We ran rev-vdW-DF2 on VSn2Se6 in C2/m ([010] axis strained uniaxially by +2%) and found that its volume is 24.2 Å³/atom. We ran PET-MAD-S 1.6 (machine-learned potential) on GeSe2 in I-42d (at 8 GPa) and found that its volume is 22.1 Å³/atom. When unstrained ZrTiSe4 (P2/m) is measured, the volume is 23.13 Å³/atom (diffraction). When ZrTiSe4 in P2/m (under biaxial strain of -3% in the (001) plane) is calculated with r2SCAN+D3(BJ), the volume is 22.5 Å³/atom. When CSi5 in C222 (under biaxial strain of +3% in the (010) plane) is calculated with MS0, the volume is 17.0 Å³/atom. We ran HSE06 hybrid DFT on In2Al5P5Sb2 in R3m ([11-20] axis strained uniaxially by +1.5%) and found that its volume is 24.5 Å³/atom. We ran r2SCAN+rVV10 on CaCrH6 in R-3 and found that its volume is 8.3 Å³/atom. As measured, MoN (P63mc) has a volume of 10.01 Å³/atom (diffraction). We ran MS1 on B1-MoN and found that its volume is 10.1 Å³/atom. We ran GGA-PBEsol on Pd5Sn in C2/m and found that its volume is 15.3 Å³/atom. We ran PET-OMat-S (machine-learned potential) on CoAu4Ni2Cu in P4mm and found that its volume is 14.5 Å³/atom. Experimentally, unstrained SiO2 (P3221) has a volume of 12.55 Å³/atom (diffraction). When SiO2 in P6322 (-1% uniaxial strain along [1-100]) is calculated with r2SCAN meta-GGA, the volume is 15.6 Å³/atom. We ran SevenNet-l3i5 (machine-learned potential) on SrPd2In in Pmma (remark: doubtful: it relaxed to a cell whose proportions differ from the given one's by over 8%) and found that its volume is 23.4 Å³/atom. When Ti2TaRh in Ama2 is calculated with r2SCAN meta-GGA, the volume is 16.1 Å³/atom. When SnCd2ZnSe4 in P1 is calculated with r2SCAN meta-GGA, the volume is 27.5 Å³/atom. Experimentally, In (I4/mmm) has a volume of 26.14 Å³/atom (diffraction). We ran r2SCAN+D3(BJ) on fcc In and found that its volume is 25.6 Å³/atom. We ran HSE06 hybrid DFT on BaZrPbO5 in C2/c (under biaxial strain of -1% in the (100) plane) and found that its volume is 16.5 Å³/atom. As measured, unstrained NaBeAs (P63/mmc) has a volume of 18.85 Å³/atom (diffraction). We ran GGA-PBEsol on NaBeAs in P6_3/mmc (under biaxial strain of -2% in the (10-10) plane) and found that its volume is 17.9 Å³/atom. Measurements on unstrained TiB (Pnma) find a volume of 10.67 Å³/atom (diffraction). When B27-TiB (under biaxial strain of -2.4% in the (010) plane) is calculated with CHGNet 0.3.0 (machine-learned potential), the volume is 10.5 Å³/atom. We ran MS0 on Ta3Co4Al in P4/mmm and found that its volume is 13.1 Å³/atom. When MgBi2Te4 in R-3m is calculated with rev-vdW-DF2, the volume is 32.4 Å³/atom. When Co2Ag3Cu2 in C2/m is calculated with GGA-PBEsol, the volume is 13.5 Å³/atom. We ran r2SCAN+rVV10 on Ga5B3N7Sb in P3m1 and found that its volume is 10.9 Å³/atom. When BaCd3O4 in Cmmm is calculated with MACE-MPA-0 (machine-learned potential), the volume is 15.5 Å³/atom. We ran r2SCAN+rVV10 on TiV2Co in Immm and found that its volume is 13.0 Å³/atom. We ran MS-B86bl on Ir2HgGa in P42/mmc and found that its volume is 15.4 Å³/atom.